Simulation summary

O6PbSe2 (P-3, trigonal) was studied in r²SCAN+rVV10, where its net moment equals 0.00 μB per atom.
Within r²SCAN, Sr3MoO6 (P-31c) is found to have an energy of formation of -2.84 eV per atom.
Within r²SCAN, TiRhP (Pnma) (no spin) is found to have a volume of 13.7 Å³ per atom.
Within r²SCAN+U, Co2LaO6Tl (P2_1, monoclinic) is found to have a volume of 11.2 Å³ per atom.
CrO6P2 (C2/c, monoclinic) was studied in r²SCAN+U, where its theoretical band gap equals 2.28 eV.
CN4O22Pr10Si6 (P3, trigonal) was studied in r²SCAN, where its density equals 5.64 g/cm³.
Within G0W0 with the Bethe-Salpeter equation (from r²SCAN), ilmenite-type O3TiZn is found to have a theoretical optical gap by G0W0 and the Bethe-Salpeter equation of 4.52 eV, an energy of the lowest direct exciton by G0W0 and the Bethe-Salpeter equation of 4.53 eV and a theoretical binding energy of the exciton that the optical gap counts of 0.52 eV. Experimentally, it has a band gap of 3.06 eV.
LiI (P63mc) was studied in GGA-PBE, where its theoretical least direct gap equals 4.40 eV. Experiment gives LiI (P63mc) an optical gap of 6.12 eV (film, exciton spectrum).